At the r2SCAN meta-GGA level, wakefieldite (VYO4) shows a cell parameter a of 7.130 Å and a lattice parameter c of 6.296 Å. Experimentally, VYO4 (I41/amd) has a = 7.144 Å (tetragonal).
According to r2SCAN meta-GGA, sulfur-site chlorine (Cl_S) (site 1 of 2) in orthorhombic Sc4SeS3 (Cmmm) (substitution level 1/12) has a cell parameter a of 7.462 Å, a b lattice parameter of 10.56 Å, a lattice parameter c of 3.735 Å, an average distance from the dopant site to its 6 nearest neighbors of 2.608 Å and a relative variation of the volume per atom of 0.086 %.
According to HSE06 hybrid DFT, Zr substituting for Nb (6-fold site) in Ba2Nb2O7 (Cmc21) (1 in 8) has a cell parameter a of 4.037 Å, a b lattice parameter of 5.927 Å, a lattice parameter c of 14.10 Å, an average distance from the dopant site to its 6 nearest neighbors of 2.099 Å and a relative variation of the volume per atom of 0.278 %.
At the GGA-PBEsol level, tetragonal MnAg2GeTe4 (I-42m) shows a cell parameter a of 6.149 Å and a lattice parameter c of 12.61 Å.
According to GGA-PBEsol, SmRh3C (R-3m) has a cell parameter a of 5.868 Å and a lattice parameter c of 7.185 Å.
At the r2SCAN meta-GGA level, Ru substituting for Co (site 1 of 2) in Sc5Co4Ni (P4/mmm) (1 in 16) shows a cell parameter a of 3.145 Å, a lattice parameter c of 15.71 Å, an average distance from the dopant site to its 8 nearest neighbors of 2.735 Å and a relative variation of the volume per atom of 0.262 %.
At the r2SCAN+rVV10 level, 1T-TaS2 (P-3m1) shows a cell parameter a of 3.366 Å and a lattice parameter c of 5.950 Å. Experimentally, it has a = 3.35, c = 5.9 Å (1T).
According to r2SCAN meta-GGA, theta-MnN (I4/mmm) has a cell parameter a of 2.973 Å and a lattice parameter c of 4.164 Å. Experiment gives it a = 2.994, c = 4.175 Å (synchrotron powder X-ray diffraction).